Calculated properties

We ran MACE-MPA-0 (machine-learned potential) on CaAl2C2 (space group No. 10) (remark: without LO-TO splitting) and found that its highest zone-center phonon frequency is 849 cm⁻¹.
When Ta2VN3 (space group No. 189) is calculated with DFT (PBE), the volume is 11.0 Å³ per atom.
We ran DFT (PBEsol) on CoNi2Si6 (space group No. 71) (under biaxial strain of +1.5% in the (001) plane) and found that its longest distance from Si to its first shell of neighbours is 2.345 Å and its strain normal to the (001) plane is -1.005 %.
When Mo4S3Te5 (space group P3m1) is calculated with rev-vdW-DF2, the volume is 22.7 Å³ per atom.
We ran DFT (PBEsol) on TaIr2WO8 (space group No. 35) (lattice parameters set to TaNb2WO8 values) (remark: doubtful) and found that its density of states within about 0.4 eV of the Fermi level is 0.336 states/eV per atom.
We ran DFT (PBEsol) on Mg2AlNbS6 (space group R3) and found that its computed band gap is 0.83 eV.
We ran DFT-LDA on Sc2Bi2AsCl (space group No. 156) (lattice parameters set to Lu2Bi2AsCl values) and found that its density of states within about 0.4 eV of the Fermi level is 0.758 states/eV per atom.
When MnNiS2 (space group No. 166) is calculated with DFT-LDA, the net magnetic moment is 0.75 μB per atom.
When CdZn3S4 (space group P3m1) is calculated with PET-OMAD-S (machine-learned potential), the elastic constant C44 is 22.95 GPa, the Poisson's ratio (Hill average) is 0.327, the longitudinal speed of sound in a polycrystal is 4.914 km/s, the transverse speed of sound in a polycrystal is 2.490 km/s and the elastic Debye temperature is 303.5 K.
We ran r2SCAN meta-GGA on GeBi3SbTe7 (space group No. 156) (under biaxial strain of +3% in the (0001) plane) and found that its computed smallest direct gap is 0.367 eV.
When PbAl2ZrO6 (space group No. 155) is calculated with HSE06@PBE, the computed smallest direct gap is 4.359 eV.
When Hf2Zr2C3N (space group No. 160) is calculated with DFT (PBEsol), the lattice constant a is 3.265 Å, the lattice constant c is 31.93 Å, the density is 9.960 g/cm³, the mean distance to the nearest neighbour is 2.281 Å, the shortest distance from Zr to its first shell of neighbours is 2.269 Å and the longest distance from Zr to its first shell of neighbours is 2.348 Å.
When CsCl-type RuSi (space group Pm-3m) is calculated with DFT (PBE), the density of states within about 0.2 eV of the Fermi level is 0.128 states/eV per atom.
We ran SevenNet-l3i5 (machine-learned potential) on Zn4WO7 (space group No. 216) (under biaxial strain of +2% in the (111) plane) and found that its volume is 13.9 Å³ per atom.
When Sc3YB2N6 (space group No. 8) is calculated with DFT (PBEsol), the mean electron effective mass is 1.27 electron masses.
We ran DFT (PBE) on Ba3HfZr2O9 (space group Cmmm) and found that its mean electron effective mass is 0.49 electron masses.
When PdGeO2 (space group R-3m) (+2.4% biaxial strain in the (0001) plane) is calculated with MACE-MPA-0 (machine-learned potential), the energy relative to the unstrained cell is 6.710 meV/atom and the mean in-plane stress, positive in tension is 3.622 GPa.
We ran DFT (PBE) on YScN2 (space group No. 156) and found that its lattice constant a is 3.335 Å, its lattice constant c is 16.32 Å, its density is 5.131 g/cm³, its mean distance to the nearest neighbour is 2.343 Å, its shortest distance from N to its first shell of neighbours is 2.310 Å and its longest distance from N to its first shell of neighbours is 2.406 Å.
When CdMnO2 (space group No. 166) (5 GPa) is calculated with DFT (PBE), the lattice constant a is 3.229 Å, the lattice constant c is 15.89 Å, the density is 6.924 g/cm³, the mean distance to the nearest neighbour is 2.249 Å, the shortest distance from O to its first shell of neighbours is 2.209 Å and the longest distance from O to its first shell of neighbours is 2.369 Å.
We ran HSE06@PBE on In3Al5As8 (space group No. 156) and found that its computed smallest direct gap is 1.284 eV.
When Nb3WO8 (space group Immm) (at 10 GPa) is calculated with DFT (PBEsol), the volume is 11.1 Å³ per atom.
We ran r2SCAN meta-GGA on AgBi3 (space group No. 221) (remark: doubtful) and found that its mean Fermi velocity is 6.113 10⁵ m/s.
We ran r2SCAN meta-GGA on rock-salt ScAs (space group Fm-3m) and found that its volume is 20.6 Å³ per atom. Experimentally, it has a volume of 20.39 Å³/atom (diffraction).
We ran r2SCAN meta-GGA on CaC6 (space group Pm-3m) and found that its volume is 9.0 Å³ per atom.
We ran GW (G0W0@PBEsol) on Ga3AlN4 (space group Pm) and found that its computed band gap is 3.70 eV. Measurements on Al0.25Ga0.75N (alloy) find an optical gap of 4.2 eV (film, nanostructure, 10 K, approximate absorption edge, waveguide layer in GaN quantum dot heterostructure, photoluminescence excitation).
We ran optB86b-vdW on Rb4PCl (space group P-6m2) (on the lattice of Cs4PCl) (remark: doubtful) and found that its density of states within about 0.2 eV of the Fermi level is 0.073 states/eV per atom.
When a sheet of GeSnS2Se2 is calculated with PBE+D3(BJ), the computed smallest direct gap is 0.380 eV.
We ran rVV10 on Al4TeSeS2 (space group P3m1) (remark: without LO-TO splitting) and found that its highest zone-center phonon frequency is 446 cm⁻¹.
We ran DFT (PBE) on InGa2Sb3 (space group No. 186) and found that its lattice constant a is 4.482 Å, its lattice constant c is 22.19 Å, its density is 5.328 g/cm³ and its mean distance to the nearest neighbour is 2.726 Å.
We ran SevenNet-l3i5 (machine-learned potential) on Pb3ZrTi2O9 (space group Pm) and found that its shear modulus (Hill average) is 26.12 GPa, its Young's modulus (Hill average) is 67.39 GPa, its Poisson's ratio (Hill average) is 0.290, its longitudinal speed of sound in a polycrystal is 3.488 km/s, its transverse speed of sound in a polycrystal is 1.897 km/s and its elastic Debye temperature is 258.2 K.
We ran DFT-LDA on rock-salt TaC (space group Fm-3m) and found that its volume is 10.7 Å³ per atom. When it is measured, the volume is 11.04 Å³/atom (diffraction).
We ran PET-OMat-S (machine-learned potential) on Y2Sc2GaN5 (space group No. 160) and found that its shear modulus (Hill average) is 71.04 GPa, its Young's modulus (Hill average) is 187.6 GPa, its elastic constant C11 is 316.1 GPa, its elastic constant C12 is 128.3 GPa, its elastic constant C13 is 80.94 GPa and its elastic constant C33 is 353.5 GPa.